Measurements on unstrained CsLiH4SO5 (Cm) find a volume of 12.84 Å³/atom (diffraction). According to PET-OMat-S+D3(BJ) (machine-learned potential), CsLiH4SO5 (Cm, #8) (+3% biaxial strain in the (001) plane) has a mean atomic volume of 13 Å³/atom.